First-principles data

At the BLYP level, GaAlInSc3N6 (space group Cm) (remark: doubtful: it includes the strain energy of another functional's geometry) shows a formation energy of -1.2 eV per atom.

According to DFT (PBEsol), GeSi7 (space group Cmm2) (remark: doubtful: it includes the strain energy of another functional's geometry) has a formation energy of 0.1 eV per atom.

At the MS2 level, SnGe7Si4 (space group P3m1) shows a formation energy of 0.1 eV per atom.

At the PET-OMAD-S (machine-learned potential) level, SiGeC4N8 (space group P-43m) shows a formation energy of 0.0 eV per atom.

At the MACE-MPA-0 (machine-learned potential) level, TiHfGeSi3 (space group C2) shows a formation energy of -0.5 eV per atom.

According to DFT-LDA, Ni2LaP2 (space group I4/mmm) (remark: doubtful: it includes the strain energy of another functional's geometry) has a formation energy of -1.0 eV per atom.

At the DFT-LDA level, NbTaTi2Si8 (space group Pm) (remark: doubtful: it includes the strain energy of another functional's geometry) shows a formation energy of -0.5 eV per atom.

According to PET-OMAD-S (machine-learned potential), In4Sb2AsP (space group P-42m) has a formation energy of -0.1 eV per atom.

According to DFT (PBEsol), CdZnSeS (space group Pm) has a formation energy of -0.6 eV per atom.

Experiment gives AlH3 (Fd-3m) a formation enthalpy of -8.001 kJ/mol (powder, DSC). At the DFT (PBE) level, aluminum hydride (space group Fd-3m) shows a formation energy of 0.0 eV per atom.

According to PET-OMAD-S (machine-learned potential), Mg3ZnSi4N8 (space group P1) has a formation energy of -1.2 eV per atom.

According to r2SCAN meta-GGA, Sn3Si5C4 (space group Pm) has a formation energy of 0.6 eV per atom.

According to DFT-LDA, an ultrathin sheet of niobium dioxide (space group P63/mmc) (1 layer) has a formation energy of -2.6 eV per atom.

Experiment gives Ge3N4 (phase not stated) a formation enthalpy of -65.3 kJ/mol, or -0.0967 eV/atom (298 K). According to rSCAN, γ-germanium nitride (remark: doubtful: it includes the strain energy of another functional's geometry) has a formation energy of -0.1 eV per atom.

At the DFT (PBEsol) level, SnZrHf2O8 (space group I-42m) shows a formation energy of -3.1 eV per atom.

At the DFT (PBE) level, CrPI (space group R3m) (remark: doubtful: it includes the strain energy of another functional's geometry) shows a formation energy of 0.1 eV per atom.

At the MACE-MPA-0 (machine-learned potential) level, Mg3CdZn4O8 (space group P3m1) shows a formation energy of -2.0 eV per atom.

In experiments on SiO2 (P42/mnm), the formation enthalpy is -874.4 kJ/mol (stishovite, 298 K). At the DFT (PBE) level, rutile-type silica shows a formation energy of -2.6 eV per atom.

At the r2SCAN meta-GGA level, In10Ta3Hf9 (space group C2/m) (remark: doubtful: it includes the strain energy of another functional's geometry) shows a formation energy of -0.1 eV per atom.

At the r2SCAN meta-GGA level, CrKAs2S7 (space group C2) (remark: doubtful: it includes the strain energy of another functional's geometry) shows a formation energy of -0.5 eV per atom.

According to DFT-LDA, Zn2Ga2InAlO8 (space group Pm) has a formation energy of -2.2 eV per atom.

In the lab, Bi2Te2Se (R-3m) shows a formation enthalpy of -112 kJ/mol. According to PET-MAD-S 1.6+D3(BJ) (machine-learned potential), Bi2Te2Se (space group R-3m) has a formation energy of -0.4 eV per atom.

At the vdW-DF level, InTl3S4 (space group I422) shows a formation energy of -0.4 eV per atom.

At the DFT (PBEsol) level, Sn3Si5 (space group P-43m) shows a formation energy of 0.1 eV per atom.